r2SCAN+D3 predicts that (NHCl₂)(Cl₂) [C2/m, #12] has a mean atomic volume of 22.7 A^3/atom. DFT (r2SCAN) gives NbW3B4 [P4/mmm] a mean atomic volume of 11.3 A^3/atom. r2SCAN+U gives RaMnO₂ [Cmce, #64] a mean atomic volume of 17.6 A^3/atom. DFT (r2SCAN) gives γ-lithium metaborate a mean atomic volume of 7.1 A^3/atom. Experimentally, LiBO2 (P21/c) has a volume of 9.26 Å³/atom (diffraction). DFT (r2SCAN) predicts that Ce₂W₉O₂₇ [P2/m, #10] has a mean atomic volume of 13.6 A^3/atom. r2SCAN+rVV10 predicts that NaInS2 [Cm] has a mean atomic volume of 20.6 A^3/atom. In the lab, NaInS2 (R-3m) shows a volume of 20.76 Å³/atom (diffraction). r2SCAN+U gives BaFeTeO₆ [P312, #149] a mean atomic volume of 14.9 A^3/atom. DFT (r2SCAN) gives SrMgTiO₄ [Pnma, #62] a mean atomic volume of 12.2 A^3/atom. DFT (r2SCAN) predicts that Ba₂BiF [I4/mmm, #139] has a mean atomic volume of 34.1 A^3/atom. r2SCAN+U gives AgCdMo₂F₁₆ [P1̄, #2] a mean atomic volume of 15.9 A^3/atom. DFT-PBE predicts that LuBiO₄ [P2/c, #13] has a mean atomic volume of 13.1 A^3/atom. r2SCAN+rVV10 gives thallium bismuth telluride [R3̄m, #166] a mean atomic volume of 34.8 A^3/atom. DFT-PBE predicts that α-copper(I) tetrabromoaluminate has a mean atomic volume of 31.6 A^3/atom. In the lab, CuAlBr4 (P-42c) shows a volume of 29.04 Å³/atom (293 K, diffraction). vdW-DF3-opt2 predicts that CsGaS₂-mC16 [C2/c, #15] has a mean atomic volume of 30.0 A^3/atom. In the lab, it shows a volume of 30.83 Å³/atom (diffraction). DFT (r2SCAN) predicts that Hf₃Re₃B₂As [P6̄, #174] has a mean atomic volume of 14.3 A^3/atom. DFT (r2SCAN) gives ThMnB₄ [Pbam, #55] a mean atomic volume of 10.8 A^3/atom. r2SCAN+rVV10 predicts that Tl2Mg(CO3)2 [R-3m] has a mean atomic volume of 13.5 A^3/atom. DFT-PBE gives RhSb [P63/mmc] a mean atomic volume of 19.6 A^3/atom. Measurements on RhSb (Pnma) find a volume of 18.23 Å³/atom (diffraction). DFT-PBE gives Ca₂CoFeO₆ [P2₁/c, #14] a mean atomic volume of 10.4 A^3/atom. PBE+U gives AlCr₂WO₈ [Imm2, #44] a mean atomic volume of 10.2 A^3/atom. DFT (r2SCAN) gives Li₂ReO₄ [I4₁md, #109] a mean atomic volume of 9.4 A^3/atom. DFT-PBE gives NaH2F3 [Cmcm] a mean atomic volume of 12.2 A^3/atom. r2SCAN+rVV10 gives Ta₄WReTe₂ [P4mm, #99] a mean atomic volume of 19.6 A^3/atom. r2SCAN+U gives WMoF₆ [Pmna, #53] a mean atomic volume of 15.6 A^3/atom.